Calculated properties

| Formula | Symmetry | System | Method | Remark | Average volume per atom [Å³/atom] | experimental value |
|---|---|---|---|---|---|---|
| ZnAl2SiO6 | P-3m1 | - | MACE-MPA-0+D3(BJ) (machine-learned potential) | - | 10 | - |
| Mg3CuS4 | #187 | - | PBE | doubtful | 21 | - |
| HfNb5N6 | P-6m2 | +1.2% uniaxial strain along [11-20] | MACE-MPA-0 (machine-learned potential) | - | 11 | - |
| elpasolite Cs2AgBiBr6 | - | (001) biaxial strain, ε = -2.4% | PET-MAD-S 1.6 (machine-learned potential) | - | 35 | - |
| RuPtNiSi6 | #44 | - | RPBE | - | 15 | - |
| awaruite (FeNi3) | - | - | r2SCAN | - | 11 | volume 11.14 Å³/atom (diffraction) |
| Pb2CdSeTe2 | P3m1 | at 3 GPa | PBEsol+D3 | - | 27 | - |
| HfTiSi4 | F222 | - | PET-OMat-S (machine-learned potential) | - | 15 | - |
| Mo2SSe2Te | #156 | - | MACE-MPA-0+D3(BJ) (machine-learned potential) | - | 21 | - |
| Al3NP2 | #119 | - | r2SCAN | - | 16 | - |
| FePt2Ni | #123 | at p = 4.5 GPa | PBE | - | 13 | - |
| Cu2Cr2PAs | #99 | - | PET-OMat-S (machine-learned potential) | - | 13 | - |
| BaTiS3 | R3m | - | PBE | - | 23 | BaTiS3 (P63/mmc): volume 22.92 Å³/atom (diffraction) |
| Ta3NbC4 | C2/m | +1% biaxial strain in the (001) plane | PBEsol | - | 11 | - |
| W4SSe7 | #156 | - | GFN1-xTB (tight binding) | - | 19 | - |
| ZrNb2TiSi4 | #25 | - | PBEsol | - | 16 | - |